Calculated properties

compound; space group; system; functional; remark; volume per atom [Å³ per atom]; measured
MgBi; P-6m2; -2% biaxial strain in the (0001) plane; LDA; -; 26.0; -
MgBi2TiO6; R-3; -1.5% biaxial strain in the (0001) plane; SevenNet-0+D3(BJ) (machine-learned potential); -; 12.1; -
K2BiAsSnS6; P3; +2% biaxial strain in the (0001) plane; LDA; -; 25.9; -
Sr3MgPtO6; R-3c; -; PBE; -; 14.0; volume = 13.56 Å³/atom (293 K, diffraction)
BiAlO3; P63/mmc; -; PBE; -; 13.2; -
CeCu2SiGe; I4mm; +0.8% biaxial strain in the (100) plane; PBEsol; -; 16.5; -
AgPO3 (silver metaphosphate); R3m; -; SevenNet-l3i5 (machine-learned potential); -; 14.7; AgPO3 (P21/c): volume = 13.11 Å³/atom (diffraction)
Ti2MoAlC2; P63mc; at 7.5 GPa; r2SCAN; -; 11.9; -
Sc3GaO6; R3; -; SevenNet-l3i5 (machine-learned potential); -; 11.5; -
CuAuGe2; Pmn21; -; PBEsol; -; 17.3; -
MoCo2; Fd-3m; +2.4% biaxial strain in the (001) plane; PET-OMat-S (machine-learned potential); -; 12.4; -
B5P3As2; R3m; -; PBEsol; -; 12.4; -
Si2N2O (disilicon dinitride oxide); Imm2; -; PBEsol; -; 12.1; Si2N2O (Cmc21): volume = 11.81 Å³/atom (diffraction)
InAl5As6; Pmm2; -; GFN1-xTB (tight binding); -; 22.3; -
MgCu3O4; P-43m; at 12 GPa; LDA; doubtful; 10.3; -
Mo5Ag2; Fmmm; -0.75% biaxial strain in the (001) plane; PBEsol; -; 15.5; -
BiInSb2Te6; R3m; at 0.5 GPa; LDA; -; 30.9; -
YPd2B2C; I4/mmm; -; PET-OMat-S (machine-learned potential); -; 12.8; -
In4B4As3Sb5; Pmm2; -; PBE+D3; -; 24.1; -
InAl3P2As2; Pmm2; -; GFN1-xTB (tight binding); -; 22.7; -
FeHf2NbO8; Cmm2; -; PET-OMat-S (machine-learned potential); -; 12.2; -
L10 PtZn; P4/mmm; -3.6% biaxial strain in the (001) plane; PBE; -; 14.3; unstrained PtZn (P4/mmm): volume = 14.40 Å³/atom (diffraction)
NbN (niobium nitride); I41md; -; r2SCAN; -; 11.1; NbN (Fm-3m): volume = 10.52 Å³/atom (diffraction)
Pb2Si4C3Ge3; P3m1; at 1 GPa; optB88-vdW; -; 18.5; -